Simulation summary

Task: estimate the rVV10 result for the V_I[0] defect (site 2 of 5) in Ge₃BrI₅ [P3m1, #156] (36-atom cell).
Answer: total spin moment per cell 1 μ_B and largest on-site spin moment 0.185 μ_B

When Nb3Sb (Pm-3n) is measured, the volume is 18.19 Å³/atom (diffraction).
Task: estimate the MACE-MPA-0 (machine-learned potential) result for Nb3Sb [Pm-3n].
Answer: average volume per atom 18.8 Å³/atom

Task: estimate the DFT-PBEsol result for a (112̄0)-oriented InGaAsSb surface [R3m, #160] (6.5 Å film).
Answer: surface formation energy 0.45 J m-2

Q: What does DFT-PBE give for SnSi₃ [R3m, #160]?
A: The theoretical minimum direct band gap is 0.276 eV.

Q: What does DFT-PBEsol give for Ga₄AlAsP₃Sb [Cm, #8]?
A: The harmonic mean of the directional hole effective masses is 0.288 m_0 and the E_mix (ref. Ga₄AlAs₄Sb and Ga₄AlP₄Sb, both Cm) is 0.378 meV per atom.

Q: What does PET-OMat-S (machine-learned potential) give for Ti₅VC₆ [C2/m, #12]?
A: The incompressibility is 254 GPa.

Task: estimate the DFT (LDA) result for TiSiO₄ [Cmmm, #65].
Answer: isotropic aggregate V_S 5.916 km/s and elastic-constant Debye temperature T_D 946.0 K

As measured, BN (cubic, F-43m) has an electron affinity of -0.3 eV.
Task: estimate the DFT-PBE result for a (110)-oriented c-BN surface (9.0 Å film).
Answer: EA 4.35 eV

Q: What does DFT-r2SCAN give for a (112̄0)-oriented In₄AlAs₂Sb₃ surface [R3m, #160] (9.0 Å film)?
A: The EA is 3.85 eV.

When TiO2 (rutile, P42/mnm) is measured, the electron affinity is 3.9 eV (approximate).
Task: estimate the PBE+U result for the (001) facet of rutile (TiO₂) (5.9 Å film).
Answer: EA 3.70 eV

Task: estimate the DFT-PBEsol result for the (0001) surface of corundum-type In2O3 [R-3c] (9.7 Å film).
Answer: average distance from each atom to its closest neighbor 2.078 Å, vertical distance between the film's topmost and bottommost nuclei 7.357 Å and minimum atomic pair distance r_min 1.989 Å

Q: What does DFT-PBEsol give for a (112̄0)-oriented PtNi₂CuAl₆ surface [P3m1, #156] (8.2 Å film)?
A: The surface formation energy is 1.63 J m-2.

Task: estimate the DFT-PBE result for a (111)-oriented Ge surface (13.3 Å film, hydrogen-capped).
Answer: EA 4.19 eV

Task: estimate the DFT-PBE result for the (11-20) surface of ScGaMgO4 [R3m] (6.7 Å film).
Answer: EA 2.77 eV

Q: What does DFT-PBEsol give for the V_N[0] defect in ZrTiN₂ [R3̄m, #166] (28-atom cell, from the pure elements)?
A: The formation energy is 3.06 eV.

Task: estimate the DFT (LDA) result for the Pb_Te[0] defect (site 2 of 2) in Pb₂SeTe [P1̄, #2] (24-atom cell, from the pure elements).
Answer: formation energy 1.86 eV

Measurements on SrTiO3 (I4/mcm) find a band gap of 3.26 eV (perovskite, single crystal, 3 K, optical absorption).
Task: estimate the DFT (LDA) result for antiferrodistortive SrTiO₃.
Answer: theoretical minimum direct band gap 1.933 eV

Task: estimate the MACE-MPA-0 (machine-learned potential) result for a (101̄0)-oriented CoFe surface [R3̄m, #166] (5.7 Å film).
Answer: surface formation energy 2.33 J m-2

Q: What does DFT-PBE give for a (100)-oriented SnGeO₄ surface [P4̄2₁m, #113] (4.7 Å film)?
A: The surface formation energy is 0.63 J m-2.

Task: estimate the DFT-r2SCAN result for a neutral Ti-on-Ru antisite in TiRuO4 [P-421m] (24-atom cell, from the pure elements).
Answer: formation energy -6.39 eV

Task: estimate the PET-OMat-S (machine-learned potential) result for GaAlPSb [P3m1, #156].
Answer: C44 23.71 GPa, ν_H 0.287, estimated Vickers hardness (empirical correlation) 4.326 GPa, longitudinal wave velocity of the polycrystalline aggregate 4.861 km/s, isotropic aggregate V_S 2.656 km/s and elastic-constant Debye temperature T_D 299.6 K

Q: What does DFT-PBEsol give for BaSrBiSb₅ [P4/mmm, #123]?
A: The average volume per atom is 29.4 Å³/atom.

Q: What does WC give for the (0001) surface of dhcp Co [P63/mmc] (6.0 Å film)?
A: The net magnetic moment μ is 1.64 μB/atom.

Task: estimate the HSEsol result for Hf3ZrSe8 [C2/m].
Answer: theoretical largest energy gap near the Fermi level 0.748 eV and theoretical ε(lowest unoccupied) − ε(highest occupied) 0.748 eV